Calculated properties

r2SCAN+D3(BJ) gives BeZn3Te4 (beryllium zinc telluride) [I-42m, tetragonal] a calculated lowest direct bandgap of 2.408 eV. hybrid DFT (HSE06) predicts that the (10-10) surface of lead selenide (PbSe) [P63/mmc, hexagonal] (t_film = 14.6 Å) has a calculated lowest direct bandgap of 0.667 eV. In experiments on bulk PbSe (rocksalt, Fm-3m), the smallest direct gap is 0.29 eV (300 K). HSE12 predicts that SrTiO3 [P21/m] has a calculated lowest direct bandgap of 6.421 eV. Experiment gives SrTiO3 (cubic perovskite) a smallest direct gap of 3.75 eV (Γ-Γ). hybrid DFT (HSE06) gives a 2D sheet of ordered MoS0.5Te1.5 [Pmn21, orthorhombic] (2 ML) a calculated lowest direct bandgap of 1.102 eV. DFT-PBEsol predicts that the (0 1 0) surface of ordered GaP0.4As0.2Sb0.4 [Imm2, orthorhombic] (t_film = 8.1 Å) has a calculated lowest direct bandgap of 0.496 eV. r2SCAN+D3(BJ)-ATM gives tantalum dioxide (TaO2) [P21/c, monoclinic] a calculated lowest direct bandgap of 0.693 eV. Measurements on TaO2 (P42/mnm) find a band gap of 0.3 eV (film, spectroscopic ellipsometry). HLE17 gives the (0 1 0) surface of InAl2Sb3 (indium aluminum antimonide) [Cc, monoclinic] (t_film = 13.3 Å) a calculated lowest direct bandgap of 1.437 eV. HSE06+D3 gives boron monoselenide (BSe) [Fmm2, orthorhombic] a calculated lowest direct bandgap of 4.047 eV and a m_h* (harmonic average over directions) of 0.691 m₀. DFT (r2SCAN) gives the (0 0 1) surface of BaCuAs (barium copper arsenide) [P213, cubic] (t_film = 6.6 Å) a calculated lowest direct bandgap of 1.242 eV. HISS predicts that Pt3NiO8 (platinum nickel oxide) [R-3m, rhombohedral] has a calculated lowest direct bandgap of 2.418 eV and a m_h* (harmonic average over directions) of 1.973 m₀. DFT (r2SCAN) gives WSTe [Imm2, orthorhombic] a calculated lowest direct bandgap of 1.270 eV. HISS predicts that the (0 1 0) surface of LuSeO3Cl [Pnma, orthorhombic] (t_film = 3.4 Å) has a calculated lowest direct bandgap of 6.981 eV. HSE12 predicts that the (1 0 0) surface of ordered Hg0.6Zn0.4Te [Imm2, orthorhombic] (t_film = 6.7 Å) has a calculated lowest direct bandgap of 2.040 eV. hybrid DFT (HSE06) predicts that the (001) surface of AlP [P42/mnm] (7.8 Å film) has a calculated lowest direct bandgap of 3.008 eV. In experiments on bulk AlP (cubic, F-43m), the smallest direct gap is 3.6 eV (4.2 K, at Γ point). N12-SX gives YHSe2 [P21/m, monoclinic] a calculated lowest direct bandgap of 2.998 eV. hybrid DFT (HSE06) gives the (11-20) surface of ordered In0.25Al0.75P0.5As0.5 [R3m, rhombohedral] (t_film = 8.0 Å) a calculated lowest direct bandgap of 2.250 eV.